With DD-RSH-CAM, with the vacuum from r²SCAN+rVV10, we obtain for the (0001) surface of Zn3WCl12 (P-31m) an ionisation energy (DD-RSH-CAM) of 9.32 eV and an electron affinity (EA) from the DD-RSH-CAM hybrid functional of 5.49 eV. With DD-RSH-CAM, with the vacuum from r²SCAN+rVV10, we obtain for the (101) Cd$_{2}$F$_{6}$Hg surface (Immm, No. 71) an ionisation energy (DD-RSH-CAM) of 11.09 eV and an electron affinity (EA) from the DD-RSH-CAM hybrid functional of 4.13 eV. With DD-RSH-CAM, with the vacuum from r²SCAN+rVV10, we obtain for the (01-12) delafossite CuGaO$_{2}$ surface (R-3m, No. 166) an ionisation energy (DD-RSH-CAM) of 6.35 eV and an electron affinity (EA) from the DD-RSH-CAM hybrid functional of 3.09 eV. With DD-RSH-CAM, with the vacuum from r²SCAN+rVV10, we obtain for the (0001) Cl$_{3}$LiMg surface (P-31m, No. 162) an ionisation energy (DD-RSH-CAM) of 8.43 eV and an electron affinity (EA) from the DD-RSH-CAM hybrid functional of -0.59 eV. Calculations on the (001) Cl$_{12}$Hg$_{3}$Na$_{2}$Pb surface (C2/m, No. 12) with DD-RSH-CAM, with the vacuum from r²SCAN+rVV10 yield an ionisation energy (DD-RSH-CAM) of 9.55 eV and an electron affinity (EA) from the DD-RSH-CAM hybrid functional of 5.22 eV. Calculations on the (011) InO$_{4}$Sb surface (P2$_{1}$/c, No. 14) with DD-RSH-CAM, with the vacuum from r²SCAN+rVV10 yield an ionisation energy (DD-RSH-CAM) of 9.87 eV and an electron affinity (EA) from the DD-RSH-CAM hybrid functional of 6.21 eV. With DD-RSH-CAM, with the vacuum from r²SCAN+rVV10, we obtain for the (100) AlAuI$_{4}$ surface (I-4, No. 82) an ionisation energy (DD-RSH-CAM) of 6.90 eV and an electron affinity (EA) from the DD-RSH-CAM hybrid functional of 2.48 eV. Calculations on the (100) I$_{2}$OTa surface (C2/m, No. 12) with DD-RSH-CAM, with the vacuum from r²SCAN+rVV10 yield an ionisation energy (DD-RSH-CAM) of 5.63 eV and an electron affinity (EA) from the DD-RSH-CAM hybrid functional of 3.59 eV. Calculations on the (001) surface of LiBiO3 (C2/m) with DD-RSH-CAM, with the vacuum from r²SCAN+rVV10 yield an ionisation energy (DD-RSH-CAM) of 9.05 eV and an electron affinity (EA) from the DD-RSH-CAM hybrid functional of 5.24 eV. In experiments on the (110) surface of ZnTe (F-43m), the ionisation energy is 5.75 eV ((110) face). In experiments on ZnTe (F-43m), the electron affinity is 3.5 eV (approximate value). With DD-RSH-CAM, with the vacuum from r²SCAN+rVV10, we obtain for the (110) surface of ZnTe (F-43m) an ionisation energy (DD-RSH-CAM) of 5.84 eV and an electron affinity (EA) from the DD-RSH-CAM hybrid functional of 3.06 eV. Calculations on the (0001) Cl$_{6}$InTl surface (P312, No. 149) with DD-RSH-CAM, with the vacuum from r²SCAN+rVV10 yield an ionisation energy (DD-RSH-CAM) of 9.98 eV and an electron affinity (EA) from the DD-RSH-CAM hybrid functional of 4.85 eV. Calculations on the (0001) Ba$_{2}$C$_{6}$Cs$_{2}$Mg$_{3}$O$_{18}$ surface (R-3, No. 148) with DD-RSH-CAM, with the vacuum from r²SCAN+rVV10 yield an ionisation energy (DD-RSH-CAM) of 5.18 eV and an electron affinity (EA) from the DD-RSH-CAM hybrid functional of -2.97 eV.